Calculated properties

Ga2AlN3 in No. 44
functional: G0W0 with spin-orbit coupling
calculated band-gap energy: 4.2 eV
experiment: Ga2AlN3 (alloy, P63mc): band gap = 4.09 eV (film, photoluminescence peak)

Mg3TeO6 in No. 146
functional: r²SCAN
calculated band-gap energy: 4.0 eV

leiteite ZnAs2O4
functional: r2SCAN+rVV10
calculated band-gap energy: 4.0 eV

Hf2Fe3Ir in No. 194
functional: r²SCAN
calculated band-gap energy: 0.0 eV

Sr3MgSi2O8 in No. 15
functional: DD-RSH-CAM with spin-orbit coupling
calculated band-gap energy: 8.6 eV
experiment: Sr3MgSi2O8 (monoclinic P21/a, P21/c): band gap = 5.96 eV (powder, diffuse reflectance spectroscopy)

Sr7Ag8Cr(AsO4)8 in No. 1
functional: HSE
calculated band-gap energy: 2.2 eV

ZrSnSe4 in No. 10
functional: HSEsol
calculated band-gap energy: 0.2 eV

Ba4PtTi3O12 in P3m1
functional: HSE
calculated band-gap energy: 2.5 eV

CuPS in No. 62
functional: HSE
calculated band-gap energy: 0.5 eV

LaCo4B in P6/mmm
functional: r²SCAN
calculated band-gap energy: 0.0 eV

Ba4P2O in No. 64
functional: r2SCAN+rVV10
calculated band-gap energy: 1.2 eV

SiPN3 in No. 4
functional: HSE
calculated band-gap energy: 5.8 eV